DFT results

Compound & Symmetry & Case & measured & Theory & Remark & Result \\
\hline
Zn3O4 & Fd-3m & - & - & PBEsol & doubtful & density 5.817 g/cm³; mean distance to the nearest neighbour 1.968 Å \\
ordered InSe0.5S0.5 & P3m1 & under 3 GPa pressure & - & PBE+D3(BJ) & - & lattice constant a 3.879 Å; lattice constant c 15.69 Å; density 5.532 g/cm³; mean distance to the nearest neighbour 2.567 Å; shortest distance from S to its first shell of neighbours 2.519 Å; longest distance from S to its first shell of neighbours 2.520 Å \\
ordered In0.5Al0.5Sb & R3m & - & - & revPBE & doubtful: it includes the strain energy of another functional's geometry & formation energy -0.16 eV per atom \\
Ta3WO8 & Cmmm & - & - & PET-OMat-S (machine-learned potential) & without LO-TO splitting & highest zone-center phonon 730 cm⁻¹ \\
ScF3 & Pm-3m & - & - & PBE & - & theoretical band gap 6.15 eV \\
ordered PtGe0.5Si0.5 & P4/mmm & - & - & PBE & - & density of states within about 0.2 eV of the Fermi level 0.493 states/eV per atom; mean Fermi velocity 6.715 10⁵ m/s \\
AgLuS2 & R-3m & - & - & PBEsol & - & elastic constant C13 59.99 GPa; elastic constant C33 91.70 GPa; elastic constant C44 5.28 GPa; Poisson's ratio (Hill average) 0.400 \\
ordered PbS0.5Se0.5 & P4/nmm & ε_[001] = -2.4%, uniaxial & - & r²SCAN & - & volume 27.6 Å³ per atom \\
ordered In0.5Al0.5P0.5As0.5 & R3m & under biaxial strain of -2% in the (0001) plane & - & PBEsol & - & lowest optical phonon at the zone centre (negative if imaginary) 63.50 cm⁻¹ \\
ordered Ba0.5Sr0.5TiO3 & P4/mmm & [110]–[001] shear strain: +4.5% & - & rigid-ion Morse (force field) & - & energy relative to the unstrained cell 9.979 meV/atom; shear stress 5.717 GPa \\
diantimony tritelluride & - & ultrathin sheet, +0.5% equibiaxial in-plane strain & - & LDA & - & mean distance to the nearest neighbour 3.002 Å; height between the outermost atoms 7.284 Å; shortest distance from Te to its first shell of neighbours 2.971 Å; longest distance from Te to its first shell of neighbours 3.126 Å \\
half-Heusler yttrium platinum bismuth & - & - & - & HSE06 & - & theoretical band gap 0.00 eV \\
GaAl3N4 & P3m1 & +3% biaxial strain in the (0001) plane & Al0.75Ga0.25N (alloy, wurtzite, P63mc): band gap = 5.25 eV (film, 300 K, deep-UV photoluminescence) & PW91 & - & theoretical smallest direct gap 2.818 eV \\
indium(II) sulfide & I4/mcm & - & - & MACE-MPA-0 (machine-learned potential) & - & lowest optical phonon at the zone centre (negative if imaginary) -32.07 cm⁻¹ \\
Pb2SbTaO6 & P4/mmm & under 8 GPa pressure & - & PET-OMAD-S (machine-learned potential) & - & volume 13.4 Å³ per atom \\
W2MoS4Se2 & - & ultrathin sheet, +1.5% equibiaxial in-plane strain & - & Stillinger-Weber (force field) & - & energy relative to the unstrained cell 5.812 meV/atom; mean in-plane stress, positive in tension 2.038 N/m \\
IrFeCoSi & F-43m & - & - & MACE-MPA-0 (machine-learned potential) & - & volume 12.4 Å³ per atom \\
HfSnSe4 & P4/mmm & - & - & r²SCAN & - & density of states within about 0.2 eV of the Fermi level 0.547 states/eV per atom \\
HfZr2SiO8 & Cmm2 & - & - & PBE & - & lattice constant a 6.657 Å; lattice constant b 6.684 Å; lattice constant c 6.269 Å; density 6.155 g/cm³; mean distance to the nearest neighbour 1.939 Å \\
Pd3Ni3GeSi2 & P-6 & +2.4% (0001) biaxial strain, out-of-plane dimension fixed & - & r²SCAN & - & density of states within about 0.2 eV of the Fermi level 0.244 states/eV per atom \\
Cd2HgSSe2 & I-4m2 & - & - & r²SCAN & without LO-TO splitting & highest zone-center phonon 251 cm⁻¹ \\
ordered MoS0.25Se0.25Te1.5 & Pm & - & - & HSE06@PBE & - & theoretical smallest direct gap 1.260 eV \\
TiVSe2Te2 & - & sheet, -2% biaxial strain in its plane & - & LDA & doubtful & work function 4.68 eV \\
AuAgCd2 & Fm-3m & - & - & PET-OMat-S (machine-learned potential) & without LO-TO splitting & highest zone-center phonon 117 cm⁻¹ \\